DFT results

crystal, symmetry, case, method, remark, result, experiment
tetragonal Rh4CuAl5, P4/mmm, -1.2% isotropic strain within the (001) plane, SOGGA11, -, volume 13.4 Å³ per atom, -
tetragonal Hf5Ru3, P4/mmm, -, GGA-PBEsol, -, volume 17.6 Å³ per atom, -
monoclinic Pd2CoSn4, C2/m, "(001)-plane biaxial strain: +3%, cell clamped out of plane", r²SCAN, -, "density of states within about 0.2 eV of the Fermi level 0.493 states/eV per atom; energy relative to the unstrained cell 20.94 meV/atom; mean in-plane stress, positive in tension 4.802 GPa", -
monoclinic AuCl3, P21/c, +0.5% isotropic strain within the (001) plane, rev-vdW-DF2, -, electron effective mass 1.77 electron masses, -
tetragonal Al2SSe2, I41md, -1.2% [110] uniaxial strain, rSCAN, -, electron effective mass 0.41 electron masses, -
orthorhombic ZrPtGe, Pnma, -1% isotropic strain within the (001) plane, PET-OMat-S (machine-learned potential), -, "energy relative to the unstrained cell 3.201 meV/atom; mean in-plane stress, positive in tension -2.996 GPa", -
tetragonal Co15AgSn4, P4/mmm, -, r²SCAN, doubtful, bulk modulus 141 GPa, -
KLi2LaBr6, R3, -, MACE-MPA-0 (machine-learned potential), -, lowest optical phonon at the zone centre (negative if imaginary) 34.34 cm⁻¹, -
orthorhombic HfPtAu7, Imm2, -, HSE, -, volume 17.6 Å³ per atom, -
tetragonal CoPt2Pd5, I4/mmm, alternating spin-up and spin-down (001) planes, GGA-PBEsol, -, volume 14.2 Å³ per atom, -
trirutile MgTa2O6, -, +3% [110] uniaxial strain, r2SCAN+SOC, -, volume 11.6 Å³ per atom, unstrained MgTa2O6 (P42/mnm): volume = 11.38 Å³/atom (diffraction)
Ge4SSe3, Pm, -1% uniaxial strain along [010], PBE0, -, computed band gap 2.15 eV, "GeS0.25Se0.75 (alloy, Pnma): band gap = 1.27 eV (nanostructure, diffuse reflectance)"